DFT results

crystal	symmetry	functional	result	experimental value
hexagonal Mn<sub>4</sub>GaGeC<sub>2</sub>	P-6m2, no. 187	DFT-r2SCAN	field gradient Vzz (Ga) -10.2 ×10²¹ V/m²; field gradient's asymmetry (Ga) 0.00; quadrupole coupling size (Ga) 42.0 MHz; highest NQR line (Ga) 21.0 MHz; field gradient Vzz (Ge) -14.7 ×10²¹ V/m²; field gradient's asymmetry (Ge) 0.00	-
trigonal Fr<sub>6</sub>OTe<sub>2</sub>	P-3m1, no. 164	r2SCAN+rVV10	mean Bader basin volume (Fr) 42.6 Å³; mean Bader basin volume (O) 18.6 Å³; mean Bader basin volume (Te) 60.7 Å³	-
monoclinic Sb<sub>3</sub>TeSe<sub>6</sub>	P2<sub>1</sub>/m, no. 11	r2SCAN+rVV10	theoretical band gap 0.00 eV	-
tetragonal Mg<sub>2</sub>Ga<sub>2</sub>Al	P4/mbm, no. 127	DFT-r2SCAN	width of hyperbolic range 0.00 eV; mean interband ε2 from 800 to 2500 nm 36	-
tetragonal TiCoPd<sub>2</sub>	P4/mmm, no. 123	DFT-r2SCAN	electrons per atom (filled shells, Ti 3d) 2.8; band centre from the Fermi level (filled shells, Ti 3d) -2.67 eV; electrons per atom (filled shells, Co 3d) 7.8; band centre from the Fermi level (filled shells, Co 3d) -2.18 eV; electrons per atom (filled shells, Pd 4d) 9.2; band centre from the Fermi level (filled shells, Pd 4d) -3.97 eV	-
cubic ScMg<sub>3</sub>Pd<sub>2</sub>	Fd-3m, no. 227	DFT-r2SCAN	field gradient Vzz (Sc) -2.17 ×10²¹ V/m²; field gradient's asymmetry (Sc) 0.00; quadrupole coupling size (Sc) 11.5 MHz; highest NQR line (Sc) 2.47 MHz; field gradient Vzz (Mg) -1.70 ×10²¹ V/m²; field gradient's asymmetry (Mg) 0.39	-
monoclinic Pd<sub>8</sub>Al<sub>2</sub>Sb	C2/m, no. 12	DFT-r2SCAN	mean Bader basin volume (Pd) 17.4 Å³; mean Bader basin volume (Al) 5.9 Å³; mean Bader basin volume (Sb) 17.5 Å³	-
hexagonal Ti<sub>3</sub>Fe<sub>2</sub>Ga<sub>3</sub>	P-62m, no. 189	DFT-r2SCAN	shear modulus 71.2 GPa; Young's modulus 178 GPa; Poisson ratio 0.25; density 6.58 g/cm³; hydrostatic bulk modulus 116 GPa; universal anisotropy index 0.17	-
monoclinic Ca<sub>3</sub>Pa<sub>2</sub>ZrN<sub>6</sub>	C2/m, no. 12	DFT-r2SCAN	interband ε2 (3 eV) 3.8; interband ε2 (5 eV) 5.9	-
rhombohedral BiSb<sub>2</sub>As	R3m, no. 160	r2SCAN+rVV10	permittivity at 633 nm (ε1) 19; permittivity at 633 nm (ε2) 30	-
La23Mg4Rh7	P63mc	DFT-r2SCAN	net moment 0.03 μB per atom	-
rock-salt KCl	Fm-3m, no. 225	DFT-r2SCAN	r2SCAN gap without the coupling 5.93 eV	band gap 8.5 eV
monoclinic C<sub>17</sub>H<sub>16</sub>O<sub>4</sub>S<sub>2</sub>	C2/c, no. 15	r2SCAN+rVV10	electrons per atom (filled shells, S 3p) 1.7; band centre from the valence band top (filled shells, S 3p) -7.15 eV	-
cubic MgNiIrIn	F-43m, no. 216	DFT-r2SCAN	states at Fermi level with spin-orbit coupling 0.37 per eV per atom	-
AgZnFeF6	P-31c, no. 163	r2SCAN+U	bulk modulus 54 GPa	-
orthorhombic Sc<sub>3</sub>Ga<sub>5</sub>	Pnma, no. 62	DFT-r2SCAN	plasma frequency 2.71 eV; rms Fermi velocity 3.31 ×10⁵ m/s; resistivity times mean free path 24.0 ×10⁻¹⁶ Ω m²; lowest plasma frequency 2.50 eV; highest plasma frequency 2.87 eV; resistivity times mean free path along best axis 21.7 ×10⁻¹⁶ Ω m²	-
triclinic CrNb<sub>2</sub>Se<sub>6</sub>	P-1, no. 2	r2SCAN+rVV10	nearest neighbours (Nb–Se) 2.45 Å; nearest neighbours (Cr–Se) 2.49 Å	-
monoclinic LaScGe<sub>2</sub>O<sub>7</sub>	C2, no. 5	r2SCAN + SOC	valence spin splitting 0.00 meV; conduction spin splitting 0.00 meV	-
cubic LiMoFeAl	F-43m, no. 216	DFT-r2SCAN	colour CIELAB (L*) 84; colour CIELAB (a*) 1; colour CIELAB (b*) 3; colour CIELAB (C*) 3	-
monoclinic Li<sub>4</sub>CrF<sub>6</sub>	P2<sub>1</sub>/c, no. 14	r2SCAN+U	energy above hull 67 meV/atom; density 3.02 g/cm³	-
CaRh3Zn2	P6/mmm	DFT-r2SCAN	absorption of a small sphere in water (400 to 700 nm) 23 μm²/μm³; absorption of a small sphere in water (700 to 1350 nm) 3.3 μm²/μm³	-
tetragonal Na<sub>2</sub>CdCoO<sub>4</sub>	I-4, no. 82	r2SCAN+U shifted to the HSE06 gap	refractive index at long wavelengths 2.12; electronic permittivity 4.50; refractive index at 589 nm 2.34; birefringence at long wavelengths 0.367; birefringence at 589 nm 0.468; onset of direct absorption at 1 per μm 2.59 eV	-
triclinic C<sub>14</sub>H<sub>24</sub>Cl<sub>2</sub>N<sub>4</sub>O<sub>10</sub>	P-1, no. 2	r2SCAN+rVV10	electrons per atom (filled shells, C 2p) 2.8; band centre from the valence band top (filled shells, C 2p) -4.33 eV; electrons per atom (filled shells, H 1s) 0.6; band centre from the valence band top (filled shells, H 1s) -5.36 eV; electrons per atom (filled shells, O 2p) 4.8; band centre from the valence band top (filled shells, O 2p) -2.81 eV	-
monoclinic Ba<sub>3</sub>Pd<sub>4</sub>Ag<sub>2</sub>	C2/m, no. 12	DFT-r2SCAN	mean Bader charge (Ba) 1.22 e; mean Bader charge (Pd) -0.72 e; mean Bader charge (Ag) -0.38 e	-